Computed values

- cubic Ba2NaRuO6 [Fm-3m, cubic]: DFT (PBEsol) density of states within about 0.2 eV of the Fermi energy 0.491 states/eV per atom, spin polarization near the Fermi level 18.36 %, largest single-site spin moment (m_max) 0.135 μ_B
- rhombohedral Ga2TeSe [R3m, rhombohedral]: PBE+D3(BJ) cell volume per atom 27.2 Å³/atom
- rorisite (CaFCl) [P4/nmm, tetragonal], +1.2% equibiaxial strain in (100): AM05 (remark: doubtful) directional harmonic mean hole mass ⟨1/mh*⟩⁻¹ 1.545 m_e
- rhombohedral ZnCdGe2O6 [R3, rhombohedral], external pressure of 10 GPa: DFT-LDA calculated Eg^dir 2.488 eV
- orthorhombic dicopper telluride [Cmcm, orthorhombic]: SevenNet-l3i5 (machine-learned potential) cell volume per atom 21.3 Å³/atom
- tetragonal FeCo3PdNi3 [P-4m2, tetragonal]: EAM (force field) modulus of rigidity (Hill average) 58.75 GPa, aggregate Young's modulus Y (VRH) 157.1 GPa, elastic stiffness coefficient c11 201.6 GPa, elastic stiffness coefficient c12 137.8 GPa, elastic stiffness coefficient c13 143.3 GPa, elastic stiffness coefficient c33 193.4 GPa
- trigonal Hf2MoN3 [P-3m1, trigonal]: DFT (PBE) cell volume per atom 11.2 Å³/atom
- YCo2Si2 [I4/mmm]: DFT (PBE) density of states within about 0.2 eV of the Fermi energy 0.540 states/eV per atom
- LaYAl2O6 [R32], +2.4% uniaxial strain along [0001], other dimensions held: DFT (PBEsol) calculated Eg^dir 4.617 eV
- tetragonal AuGaTe2 [P4/nmm, tetragonal], -1.5% equibiaxial strain in (001): DFT (PBE) out-of-plane strain ε⊥ for the (001) orientation 0.893 %
- Zr2InS3 [P-3m1]: PET-OMat-S (machine-learned potential) cell volume per atom 22.3 Å³/atom
- CuInTe2 [C2/m]: DFT (PBE) formation energy -0.12 eV per atom; vs experiment: CuInTe2 (I-42d): formation enthalpy = -107.1 kJ/mol
- WO3 [Pm-3m], +1.6% uniaxial strain along [001]: SevenNet-l3i5 (machine-learned potential) lowest ω_opt(Γ) (< 0 if imaginary) -229.5 1/cm
- Sn4S5Se3, two-dimensional structure, uniaxial strain εyy = +1%, y in-plane and ⊥ shortest lattice vector: HSEsol (remark: doubtful) electron affinity 4.96 eV
- trigonal SiSn [P3m1, trigonal]: DFT (PBEsol) bulk modulus B0 62 GPa
- rhombohedral Zr2TaNb2N5 [R3m, rhombohedral], -1.5% equibiaxial strain in (0001): DFT (PBEsol) out-of-plane strain ε⊥ for the (0001) orientation 1.693 %
- cubic Sr2ZrTiO6 [Fm-3m, cubic], +3% [111] uniaxial strain, lateral dimensions fixed: DFT (PBEsol) calculated bandgap 2.32 eV
- hexagonal CuIn2GeO6 [P-6m2, hexagonal]: DFT-LDA cell volume per atom 11.4 Å³/atom
- orthorhombic HgCuO [Cmme, orthorhombic]: WC density of states within about 0.2 eV of the Fermi energy 0.372 states/eV per atom
- monoclinic PdPtNi2O4 [C2/m, monoclinic], +2.4% equibiaxial strain in (100): DFT-LDA largest Pd–ligand distance in the first coordination shell 1.961 Å, out-of-plane strain ε⊥ for the (100) orientation -1.459 %
- trirutile Cr2TeO6: PW91 (remark: not the ground state) largest single-site spin moment (m_max) 2.595 μ_B; vs experiment: ordered moment = 2.45 μB (for Cr, at 4.2 K, by neutron diffraction)
- rhombohedral Sc2GaAlO6 [R3, rhombohedral]: DFT (PBEsol) modulus of rigidity (Hill average) 87.46 GPa, aggregate Young's modulus Y (VRH) 227.3 GPa, elastic stiffness coefficient c11 353.0 GPa, elastic stiffness coefficient c12 176.1 GPa, elastic stiffness coefficient c13 109.3 GPa
- tetragonal Sr2ScNbO6 [P4/mmm, tetragonal]: revPBE (remark: doubtful: it includes the strain energy of another functional's geometry) formation energy -2.92 eV per atom
- tetragonal Si2GeSn [P-4m2, tetragonal]: DFT (r2SCAN) lowest ω_opt(Γ) (< 0 if imaginary) 86.13 1/cm
- rhombohedral Sc4InN5 [R-3m, rhombohedral], +1.5% equibiaxial strain in (10-10): PET-MAD-S 1.6 (machine-learned potential) cell volume per atom 11.8 Å³/atom
- GeSiN2O [P1], P1 order with 52% unlike pairs: MS2 (remark: doubtful: it includes the strain energy of another functional's geometry) formation energy -1.10 eV per atom
- HfTiO4 [Pmmn], at 10 GPa: PET-MAD-S 1.6 (machine-learned potential) cell volume per atom 10.0 Å³/atom
- YTi4Cu3O12 [Im-3], +1.6% uniaxial strain along [111]: hybrid DFT (HSE06) magnetization M 0.10 μB/atom
- orthorhombic Hf2ZrCN2 [Imm2, orthorhombic], +2% (001) biaxial strain, out-of-plane dimension fixed: PET-OMAD-S (machine-learned potential) energy relative to the unstrained structure 16.32 meV/atom, average of the two in-plane principal stresses (tension taken as positive) 10.70 GPa
- tetragonal PdCoSi2 [P4mm, tetragonal]: SevenNet-0 (machine-learned potential) (remark: doubtful: it relaxed to a cell whose proportions differ from the given one's by over 8%) modulus of rigidity (Hill average) 34.13 GPa, aggregate Young's modulus Y (VRH) 95.63 GPa, Poisson's ratio νH in the Hill approximation 0.401, polycrystalline longitudinal elastic wave velocity vl 5.377 km s⁻¹, isotropic aggregate VS 2.187 km s⁻¹, elastic-constant Debye temperature TD 314.4 K
- trigonal Hf3V2Se10 [P-3m1, trigonal]: PBE+D3(BJ) unit-cell parameter a 3.599 Å, cell length c 29.53 Å, crystal density 7.155 g/cm3, mean nearest-neighbor separation 2.602 Å
- tetragonal CsYCdN2 [P-4m2, tetragonal]: AM05 directional harmonic mean hole mass ⟨1/mh*⟩⁻¹ 1.689 m_e